DFT results

formula; symmetry; system; experiment; method; remark; result
orthorhombic Co₅Si; Amm2, No. 38; -; -; HISS; doubtful: the cell isn't fully relaxed; volume 12.5 Å³ per atom
tetragonal ordered Sn₀.₈₇₅Ge₀.₁₂₅; I4̄2m, No. 121; -; -; HSE06; -; formation energy 0.15 eV per atom
rock-salt scandium monosulphide; -; -2.25% [001] uniaxial strain; unstrained ScS (Fm-3m): volume 17.23 Å³/atom (diffraction); PET-MAD-S 1.6 (machine-learned potential); -; volume 17.4 Å³ per atom
CsLiZnTe2; I-4m2; -; -; PET-OMat-S (machine-learned potential); -; "shear modulus (Hill average) 11.20 GPa; Young's modulus (Hill average) 27.76 GPa; elastic constant C11 42.84 GPa; elastic constant C12 5.73 GPa; elastic constant C13 9.88 GPa; elastic constant C33 25.61 GPa"
paramontroseite vanadium(IV) oxide; -; +2.4% equibiaxial strain in (010); -; HSE06; -; magnetic moment 0.33 μB per atom
Mg2PtAg; Cmmm; -; -; PBEsol; doubtful: it relaxed to a cell whose proportions differ from the given one's by over 8%; "transverse speed of sound in a polycrystal 1.845 km/s; elastic Debye temperature 243.8 K"
triclinic Cu₂InAlTe₂Se₂; P1, No. 1; -; -; r2SCAN; -; hole mass (harmonic mean over directions) 0.275 m_e
triclinic Se₅S₃; P1, No. 1; pressure: 6 GPa; -; M05-2X; -; computed band gap 4.15 eV
Cd2Hg2SeS2Te; Pm; +2% uniaxial strain along [010]; -; Hartree-Fock; -; volume 31.3 Å³ per atom
tetragonal Ti₂Ni; I4/mmm, No. 139; (001)-plane biaxial strain: +2.4%, cell clamped out of plane; -; r2SCAN; without LO-TO splitting; highest zone-center phonon 308 cm⁻¹
Ba2Zn3; R-3m; -; -; BEEF-vdW; -; volume 35.0 Å³ per atom
tetragonal V₂Sn; I4/mmm, No. 139; pressure: 3 GPa; -; r²SCAN-L; -; volume 15.5 Å³ per atom